DFT results

| compound | space group | case | theory | remark | result | measured |
|---|---|---|---|---|---|---|
| zircon-type LuVO₄ | I4₁/amd | +1.2% uniaxial strain along [001] | DFT-HSE06 | - | calculated E_gap 4.44 eV | unstrained LuVO4 (I41/amd): band gap = 3.76 eV (optical absorption) |
| Zn3S2Se | R3m | +4.5% biaxial strain in the (0001) plane, other dimensions held | mBJ | - | calculated lowest direct bandgap 2.910 eV | - |
| LaBiO4 | I41/a | on the lattice of LaSbO4 | DD-r²SCANH | - | calculated lowest direct bandgap 3.483 eV | - |
| MgY₂Au | P4/mmm | - | DFT-PBEsol | - | stiffness matrix element C13 43.66 GPa; stiffness matrix element C33 66.89 GPa; stiffness matrix element C44 34.74 GPa; intraband plasma frequency ω_p (isotropic average) 3.556 eV; unscreened plasma energy in the basal plane 3.756 eV; intraband plasma energy for polarisation parallel to the c axis 3.117 eV | - |
| Y₄AgGa | P4/mmm | - | DFT-PBEsol | - | stiffness matrix element C33 77.70 GPa; stiffness matrix element C44 41.51 GPa; intraband plasma frequency ω_p (isotropic average) 2.852 eV; unscreened plasma energy in the basal plane 3.259 eV; intraband plasma energy for polarisation parallel to the c axis 1.779 eV; (ρλ)_avg over directions 15.18 10⁻¹⁶ Ω m² | - |
| ScPd₂ | Fddd | - | PET-OMat-S (machine-learned potential) | - | atomic volume 16.9 Å^3/atom | - |
| LiCuS | P6₃/mmc | - | DFT-HSE06 | - | calculated lowest direct bandgap 2.154 eV | - |
| Cr₂WRh₉ | P3̄m1 | - | PET-OMat-S (machine-learned potential) | - | atomic volume 13.9 Å^3/atom | - |
| KAgSe | P4/nmm | - | DFT-r2SCAN | - | softest optical mode frequency at q = 0 (negative if unstable) 41.58 cm⁻¹ | - |
| NiAl | Pmmn | - | SCAN | - | DOS within ~0.4 eV of E_F 0.434 states/eV per atom | - |
| Nb₅Ni | Cmmm | - | DFT-PBEsol | without LO-TO splitting | highest optical phonon frequency at Γ 254 cm⁻¹ | - |
| PbCd₃Se₂Te₂ | Cm | - | DFT-PBEsol | - | one-third of the trace of the high-frequency dielectric tensor 9.630; long-wavelength refractive index n_∞ averaged over polarisation directions 3.103 | - |